Simulation summary

According to r2SCAN+rVV10 with independent particles and r2SCAN+rVV10's gap, where absorption reaches 1 per μm, K2AuSb in Cmcm (remark: by direct transitions alone, 0.42 eV above the indirect gap) has a photon energy at which absorption reaches 1 per μm of 1.61 eV. At the an independent-particle absorption spectrum (r2SCAN+rVV10, shifted to HSE06's gap) level, Rb3BN2 in C2/c (remark: by direct transitions alone, 0.97 eV above the indirect gap) shows a photon energy at which absorption reaches 1 per μm of 3.58 eV. According to r2SCAN+rVV10, cesium silver antimony bromide in P-3m1 has a net moment of 0.00 μB per atom. According to r2SCAN+rVV10, for the best-conducting or the mean polarisation, Mg2PdIn2 intermetallic in P4/mmm has an energy of the lowest plasmon for the best-conducting or the mean polarisation of 12.25 eV. At the r2SCAN meta-GGA level, LiCa2AsO in Ima2 shows a net moment of 0.00 μB per atom. At the r2SCAN meta-GGA level, RbReSiN4 in P6_3 shows a density of 4.84 g/cm³, an energy above competing phases of 17 meV/atom and a cohesive energy of 5.21 eV/atom. According to r2SCAN+rVV10, tetragonal Zr2Cu has an energy of formation of -0.12 eV per atom. In the lab, it shows a formation enthalpy of -33 kJ/mol (by calorimetry). According to r2SCAN meta-GGA, cobalt disulfide in Pa-3 has a highest vibration at Γ, without the longitudinal shift of 426 cm⁻¹, a lowest optical vibration of 172 cm⁻¹ and a root-mean-square frequency of the vibrations of 278 cm⁻¹. At the the learned potential PET-MAD, at its own relaxed structure and not DFT's level, cesium yttrium tin selenide (CsYSnSe4) in Pm shows a volume in a learned potential, at its own relaxed structure of 35.23 Å³ per atom, a formation energy in a learned potential, at its own relaxed structures of -1.333 eV per atom and an energy above rivals in a learned potential, at its own relaxed structures of 37 meV per atom. At the r2SCAN meta-GGA level, yttrium aluminum silicide (Y3Al2Si4) in P-6m2 shows an energy of formation of -0.61 eV per atom. According to r2SCAN meta-GGA, PdAsTe in P213 has a volume of 21.5 Å³ per atom. At the r2SCAN meta-GGA level, RbBeB3N4 in Pmm2 shows a net moment of 0.00 μB per atom.